First-principles data

MACE-MPA-0 (machine-learned potential) predicts that Mg4SnSiO8 (space group F-43m) has a Hill-averaged shear modulus GH of 80.66 GPa, a VRH-averaged elastic modulus E of 206.8 GPa, an elastic modulus C11 of 238.2 GPa, an elastic modulus C12 of 117.6 GPa, an elastic modulus C44 of 98.02 GPa and a Hill-averaged Poisson ratio of 0.282.

PET-OMat-S (machine-learned potential) predicts that Ru3Ir2Co (space group P-3m1) has a wavenumber of the lowest-lying optical phonon at the Brillouin zone centre (negative if imaginary) of 70.64 cm⁻¹.

PBE0@PBE gives Ba2BiTaS6 (space group Fm-3m) (external pressure of 4 GPa) a calculated electronic band gap of 2.4 eV.

PBE+U predicts that Ag2CoF4 (space group Pbam) has an average volume per atom of 14 Å^3/atom.

PBEsol predicts that TiNiGeSi (space group Pm) (+2% [100] uniaxial strain) has a longest Si bond length in the first coordination shell of 2.872 angstrom and an average strain perpendicular to the loading direction of -0.734 %.

GFN1-xTB (tight binding) gives BN (space group P-6m2) an average volume per atom of 9 Å^3/atom. Experimentally, BN (F-43m) has a volume of 5.91 Å³/atom (diffraction).

PBEsol gives W4Mo3 (space group C2/m) (+0.75% uniaxial strain along [001]) a longest W bond length in the first coordination shell of 2.741 angstrom and an average strain perpendicular to the loading direction of -0.232 %.

MACE-MPA-0+D3(BJ) (machine-learned potential) gives Ga2InAl2N5 (space group R3m) a bulk modulus B of 225 GPa.

PBE+U gives Ca2MnNiO5 (space group Ima2) a length of lattice vector a of 14.97 angstrom, a b lattice parameter of 5.509 angstrom and a lattice constant c of 5.320 angstrom.

PBE+D3(BJ) gives VAsCl (space group P3m1) ((0001) biaxial strain, ε∥ = +3%, ε⊥ = 0) a density of states within about 0.2 eV of the Fermi energy of 0.701 states/eV per atom, a spin polarization near EF of 2.99 %, a highest spin moment of any atom of 0.523 μ_B, an E_strain of 15.08 meV atom⁻¹ and an average of the two in-plane principal stresses (tension taken as positive) of 4.509 GPa.

r²SCAN+rVV10 predicts that Rb4ZnHgCl8 (space group Pm) (lattice parameters set to Cs4ZnHgCl8 values) has a calculated lowest direct band-gap energy E_dir of 3.496 eV.

PBEsol gives WReS4 (space group P-6m2) a magnetization M of 0.1 μ_B/atom.

PBEsol gives zircon-type ScPO4 (space group I41/amd) (-1.5% uniaxial strain along [110]) a length of lattice vector a of 6.565 angstrom, a lattice constant c of 5.798 angstrom, a calculated density of 3.720 g/cm3, a mean nearest-neighbor separation of 1.644 angstrom, a min. Sc–1NN distance of 2.144 angstrom and a longest Sc bond length in the first coordination shell of 2.254 angstrom. As measured, unstrained ScPO4 (I41/amd) has a = 6.573, c = 5.792 Å (powder X-ray diffraction). As measured, unstrained ScPO4 (tetragonal, I41/amd) has a density of 3.7 g/cm³.

PBEsol predicts that Pt5PdGe2Si (space group Amm2) ((001) in-plane biaxial strain of +2.4%) has a length of lattice vector a of 3.646 angstrom, a b lattice parameter of 11.67 angstrom, a lattice constant c of 6.373 angstrom, a calculated density of 15.37 g/cm3, a mean nearest-neighbor separation of 2.467 angstrom and a min. Pd–1NN distance of 2.458 angstrom.

SevenNet-0 (machine-learned potential) gives Rh6PbGe (space group P-6m2) an average volume per atom of 15 Å^3/atom.

PBE predicts that NiIn2 (space group P-3m1) has an average volume per atom of 20 Å^3/atom.

PET-OMAD-S (machine-learned potential) gives SiC (space group P63mc) ((0001) in-plane biaxial strain of +1.6%) an E_strain of 9.134 meV atom⁻¹ and an average of the two in-plane principal stresses (tension taken as positive) of 8.575 GPa.

PBE gives Pb2GeSi5 (space group Cmm2) an average volume per atom of 25 Å^3/atom.

MACE-MPA-0 (machine-learned potential) predicts that rocksalt TiC (-2% [001] uniaxial strain) (remark: without LO-TO splitting) has a maximum zone-center phonon frequency (no LO-TO splitting) of 515 cm⁻¹.

PET-OMat-S (machine-learned potential) gives NaSb (space group P4/mmm) ((001) in-plane biaxial strain of -1%) (remark: without LO-TO splitting) a maximum zone-center phonon frequency (no LO-TO splitting) of 175 cm⁻¹.

PBE gives BaLa2Cu2O6 (space group I4/mmm) a heat of formation of -2.3 eV per atom.

PBE+U predicts that La2RuVO6 (space group P4/mmm) has a calculated electronic band gap of 0.0 eV.

PET-OMat-S (machine-learned potential) gives cubic SrVO3 (space group Pm-3m) a bulk modulus B of 163 GPa.

PBE gives HfZrN2 (space group C2/m) (+3% [100] uniaxial strain) a longest N bond length in the first coordination shell of 2.331 angstrom and an average strain perpendicular to the loading direction of -0.832 %.